| formula | space group | measured | functional | volume [Å^3/atom] |
|---|---|---|---|---|
| VB | #141 | VB (Cmcm): volume = 9.16 Å³/atom (295 K, diffraction) | r²SCAN | 9.0 |
| Al5GaBa5 | #187 | - | r²SCAN | 32.3 |
| Al9Fe3La | #12 | - | r²SCAN | 15.6 |
| In4CuMg5 | #123 | - | r²SCAN | 21.2 |
| TaNSe | #166 | - | r²SCAN+rVV10 | 16.5 |
| AgPd5Fe4 | #123 | - | r²SCAN | 14.2 |
| ZrNpLa2N4 | #10 | - | r²SCAN | 15.5 |
| Ni2ZrHfGe4 | #99 | - | r²SCAN | 16.0 |